Simulation summary

trigonal O3 Pb1 Sr1 in P3m1, No. 156 | DFT-PBEsol | E_form: -1.67 eV atom⁻¹ [observed: O3 Pb1 Sr1 (Pnma): formation enthalpy -949.4 kJ/mol (powder, 298.15 K, isoperibol solution calorimetry in 6M HCl)]
ZrSiO4 in P2 | BLYP (remark: doubtful: it includes the strain energy of another functional's geometry) | E_form: -3.14 eV atom⁻¹ [observed: ZrSiO4 (zircon, I41/amd): formation enthalpy -2033.4 kJ/mol (298 K)]
TiCoNi2Si8 in Cmmm | DFT-PBE (remark: doubtful: it includes the strain energy of another functional's geometry) | E_form: -0.24 eV atom⁻¹
orthorhombic Ba2 Ca1 O9 Ti3 in Cmmm, No. 65 | DFT-r2SCAN (remark: doubtful: it includes the strain energy of another functional's geometry) | E_form: -3.39 eV atom⁻¹